| Crystal | Symmetry | Case | lab value | Method | Remark | Result |
|---|---|---|---|---|---|---|
| rhombohedral Bi2Sb2Se3Te3 | R3m | R3m ordered phase, 0% dissimilar pairs | - | rev-vdW-DF2 | - | E_f -0.25 eV atom⁻¹ |
| V5Te2 | I4/mmm | - | - | rev-vdW-DF2 | - | DOS within ~0.2 eV of E_F 1.010 states/eV per atom |
| Be4CdSe2Te3 | R3m | - | - | PBEsol | doubtful | electron effective mass m* 0.37 mₑ |
| trigonal BaZn2As2 | P-3m1 | (0001)-plane biaxial strain: +1% | - | TPSSh | - | strong-absorption onset (α = 10 μm⁻¹) 1.974 eV; 589 nm reflectivity 39.88 %; real refractive index (589 nm) 4.294; imaginary refractive index (589 nm) 0.737; real refractive index (193 nm) 1.418; imaginary refractive index (193 nm) 2.403 |
| UIrGa5 | P4/mmm | +1% uniaxial strain along [100] | unstrained UIrGa5 (P4/mmm): volume = 17.96 Å³/atom (diffraction) | r2SCAN | - | cell volume per atom 17.8 Å^3/atom |
| monoclinic Pt5PdS12 | C2/m | +1.6% [100] uniaxial strain | - | PET-MAD-S 1.6+D3(BJ) (machine-learned potential) | - | cell volume per atom 18.9 Å^3/atom |
| α-Mg2V2O7 | P21/c | -3% [010] uniaxial strain | - | LDA | - | energy relative to the unstrained structure 4.814 meV atom⁻¹; applied uniaxial stress (σ > 0 for tension) -4.243 GPa |
| M'-YTaO4 | - | - | - | HSE06+BSE | - | lowest direct exciton binding energy 1.138 eV; optical gap (lowest bright exciton) 5.376 eV; n at 589 nm including e–h interaction 2.182 |
| hexagonal TiMoS4 | P-6m2 | (0001)-plane biaxial strain: +2% | - | LDA | - | DOS within ~0.2 eV of E_F 0.354 states/eV per atom; energy relative to the unstrained structure 9.994 meV atom⁻¹; average in-plane stress (tensile positive) 4.756 GPa |
| tetragonal La2NiAl4Si2 | I4/mmm | - | - | r2SCAN | - | E_f -0.62 eV atom⁻¹ |
| orthorhombic TiCo2NiAl2 | Amm2 | - | - | LDA | doubtful: it includes the strain energy of another functional's geometry | E_f -0.64 eV atom⁻¹ |
| cubic LiMgCoPb | F-43m | lattice fixed to that of LiMgPtPb | - | LDA+SOC | - | net magnetization 0.09 μB/atom |
| triclinic C4N5S3 | P-1 | pressure: 4.5 GPa | - | r²SCAN+rVV10 | - | DOS within ~0.4 eV of E_F 0.141 states/eV per atom |
| Ca4CoSe5 | R-3m | - | - | r2SCAN | - | largest local spin magnetic moment μ_spin 2.521 Bohr magnetons |
| LaYTa2O8 | C2 | +1% biaxial strain in the (001) plane | - | PBEsol | - | direction-averaged hole mass m_h (harmonic mean) 2.004 mₑ; energy relative to the unstrained structure 1.546 meV atom⁻¹; average in-plane stress (tensile positive) 2.137 GPa |
| monoclinic ordered Sn0.5Si3.5C | Cm | - | - | GFN1-xTB (tight binding) | - | cell volume per atom 17.8 Å^3/atom |
| orthorhombic RuIrO4 | Cmmm | +3% [010] uniaxial strain | - | optB88-vdW | - | cell volume per atom 11.0 Å^3/atom |
| orthorhombic Ti5Si | Cmmm | - | - | r2SCAN | doubtful: the average over energy may be far from the value at the Fermi level itself, and can even change the other way | DOS within ~0.2 eV of E_F 0.984 states/eV per atom |
| Nb5MoSn2 | P-4m2 | -1% biaxial strain in the (001) plane | - | PBEsol | - | DOS within ~0.2 eV of E_F 1.012 states/eV per atom; energy relative to the unstrained structure 4.107 meV atom⁻¹; average in-plane stress (tensile positive) -3.655 GPa |
| YVIr2Sb2 | Pmn21 | - | - | HSE06 | - | E_f -0.89 eV atom⁻¹ |
| tetragonal In5GaP2As4 | P4mm | pressure: 4.5 GPa | - | r2SCAN | - | cell parameter a 3.882 Å; c-axis length 16.40 Å; crystal density 6.756 g cm⁻³; average nearest-neighbor distance ⟨d_NN⟩ 2.665 Å; smallest first-neighbour distance of phosphorus 2.635 Å; longest P–X distance (X = first-shell neighbor) 2.745 Å |
| rhombohedral Ag3CuCl8 | R-3m | - | - | r2SCAN | - | E_f -0.46 eV atom⁻¹ |
| Cd3SeTe2 | C2/c | - | - | r2SCAN | - | cell volume per atom 26.8 Å^3/atom |
| NbV2W9 | Immm | +5.4% shear strain between [010] and [001] | - | PET-OMat-S (machine-learned potential) | - | energy relative to the unstrained structure 13.94 meV atom⁻¹; shear stress 5.370 GPa |